{"compound": "H4SrTi", "space_group": "R-3m, rhombohedral", "method": "HSE06", "density of states within about 0.2 eV of the Fermi energy [states/eV per atom]": 0.189, "Voigt–Reuss–Hill shear modulus [GPa]": 44.05, "modulus of elasticity (Hill average) [GPa]": 110.1, "second-order elastic constant C11 [GPa]": 116.5, "second-order elastic constant C12 [GPa]": 46.35, "second-order elastic constant C13 [GPa]": 40.34}
{"compound": "Se", "space_group": "Pm-3m, cubic", "method": "r²SCAN", "average volume per atom [Å³/atom]": 22.2, "lab value": "Se (P21/c): volume = 28.47 Å³/atom (173 K, diffraction)"}
{"compound": "HLi2PS4", "space_group": "P1, triclinic", "method": "HSE06", "computed min. direct gap [eV]": 3.776, "harmonic mean of the directional hole effective masses [m_0]": 1.389}
{"compound": "In2PbTe4", "space_group": "I422, tetragonal", "method": "PBEsol", "harmonic mean of the directional hole effective masses [m_0]": 0.528}